Simulation summary

| Crystal | Symmetry | System | Method | Remark | Volume [Å³ per atom] | lab value |
|---|---|---|---|---|---|---|
| orthorhombic Ga3 In3 N1 P1 Sb4 | Pmm2, No. 25 | - | DFT-HSE06 | - | 27 | - |
| PbMn2O6 | P-31m | - | DFT-PBEsol | not the ground state | 11 | - |
| rhombohedral Al3 As5 Ga2 | R3m, No. 160 | - | GFN1-xTB (tight binding) | - | 23 | - |
| tetragonal Cd1 Mg2 O4 Zn1 | P-4m2, No. 115 | +1% uniaxial strain parallel to [001] | DFT-PBEsol | - | 13 | - |
| rhombohedral Cd4 S2 Te3 Zn1 | R3m, No. 160 | - | DFT-r2SCAN | - | 30 | - |
| tetragonal Al1 Hg3 La1 | I4mm, No. 107 | ε_biax = -0.5% in the (001) plane | r2SCAN+SOC | - | 24 | - |
| tetragonal Hf1 In1 Zn1 | I4mm, No. 107 | - | OFR2 | - | 19 | - |
| tetragonal Be1 Li2 Si1 Te4 | I-4, No. 82 | - | r2SCAN+D3(BJ)-ATM | - | 27 | - |
| monoclinic Pb1 S1 Se1 Sn1 | P2/m, No. 10 | -1.5% uniaxial strain parallel to [100] | GAM | - | 30 | - |
| monoclinic Ge1 Pb1 Sn1 Te3 | Cc, No. 9 | - | DFT-HSE06 | - | 32 | - |
| cubic CdS | F-43m, No. 216 | -1.5% uniaxial strain parallel to [111] | DFT-PBEsol | - | 25 | unstrained CdS (F-43m): volume 24.81 Å³/atom (diffraction) |
| tetragonal Al4 As3 P1 | P-4m2, No. 115 | ε_biax = +2% in the (001) plane | GFN1-xTB (tight binding) | - | 22 | - |